chalcopyrite CuGaSe2, Si at the Ga position, substitution level 1/8 by r²SCAN => calculated widest gap in the density of states around EF 0.398 eV, calculated E_LUMO − E_HOMO 0.000 eV [observed: undoped CuGaSe2 (chalcopyrite, I-42d): band gap = 1.68 eV]
tetragonal InGa2AlP4 (space group I-4, #82), Zn at the Al position, substitution level 1/5 by HSE => calculated widest gap in the density of states around EF 2.263 eV, calculated E_LUMO − E_HOMO 0.000 eV
trigonal Ba3SrTa2O9 (space group P-3m1, #164) by r2SCANh => calculated widest gap in the density of states around EF 4.828 eV, calculated E_LUMO − E_HOMO 4.828 eV
CsNbP2O8 (space group C2/m) by HSE => calculated widest gap in the density of states around EF 4.329 eV, calculated E_LUMO − E_HOMO 4.329 eV
Mg3CdZn2Te6 (space group Cm) by GGA-PBEsol => calculated widest gap in the density of states around EF 1.405 eV, calculated E_LUMO − E_HOMO 1.405 eV
triclinic CuInBrI3 (space group P1, #1), Te at the I position (site 3 of 3), substitution level 1/15 by r2SCAN+D4 => calculated widest gap in the density of states around EF 1.342 eV, calculated E_LUMO − E_HOMO 0.377 eV
monoclinic TiS3 (space group P21/m, #11) by HSE => calculated widest gap in the density of states around EF 1.131 eV, calculated E_LUMO − E_HOMO 1.131 eV [observed: band gap = 1.3 eV]
triclinic BaAs2Te2Se6 (space group P-1, #2) by DD-RSH-CAM => calculated widest gap in the density of states around EF 0.936 eV, calculated E_LUMO − E_HOMO 0.936 eV
scheelite-type SrMoO4 (space group I41/a, #88) by DD-RSH-CAM => calculated widest gap in the density of states around EF 6.833 eV, calculated E_LUMO − E_HOMO 6.833 eV
monoclinic MnAt2 (space group C2/m, #12), neutral Cu in an interstitial position, 36-site supercell by DD-r2SCANH => calculated widest gap in the density of states around EF 1.944 eV, cell spin magnetic moment 1 μB, max. atomic spin moment ms 4.572 μB
hexagonal GeSi2 (space group P63/mmc, #194), Sb at the Ge position, substitution level 1/12 by HSE => calculated widest gap in the density of states around EF 0.614 eV, calculated E_LUMO − E_HOMO 0.000 eV
monoclinic Na2Li2IrO4 (space group C2/m, #12), neutral O-site vacancy (3-fold site), 27-site supercell by HSE (remark: doubtful) => calculated widest gap in the density of states around EF 1.341 eV
Rb2Sb2SSe3 (space group P1), Br substituting for Se (site 2 of 3), 1 in 12 by HSE => calculated widest gap in the density of states around EF 1.411 eV, calculated E_LUMO − E_HOMO 1.411 eV, cell spin magnetic moment 1 μB, max. atomic spin moment ms 0.312 μB
monoclinic HfBr2I2 (space group P2/c, #13) by DSH => calculated widest gap in the density of states around EF 4.269 eV, calculated E_LUMO − E_HOMO 4.269 eV
Th3N4 (space group R-3m) by r2SCAN+rVV10 => calculated widest gap in the density of states around EF 1.772 eV, calculated E_LUMO − E_HOMO 1.772 eV [observed: band gap = 1.7 eV]
rhombohedral InGa6P7 (space group R3, #146) by TPSSh => calculated widest gap in the density of states around EF 2.218 eV, calculated E_LUMO − E_HOMO 2.218 eV